1. Ca16Sn15SbO48 (P-1): r2SCANh volume 12.3 Å^3/atom
2. Nb48Si15P (P1): r2SCAN volume 17.0 Å^3/atom
3. Zn2Co3O8 (P6_3mc): r2SCAN volume 9.8 Å^3/atom
4. CaMnB2O5 (P21/c): r2SCAN+U volume 10.9 Å^3/atom [measured: volume 10.90 Å³/atom (diffraction)]
5. Zn7Mo6O24 (P-1): r2SCAN+U volume 13.8 Å^3/atom
6. Ca2MnTaO6 (P21/m): HSE06 volume 11.8 Å^3/atom
7. YTaGe (P4/nmm): PBEsol volume 20.5 Å^3/atom
8. hafnium digermanide (Cmcm): r2SCAN volume 17.8 Å^3/atom [measured: volume 18.03 Å³/atom (diffraction)]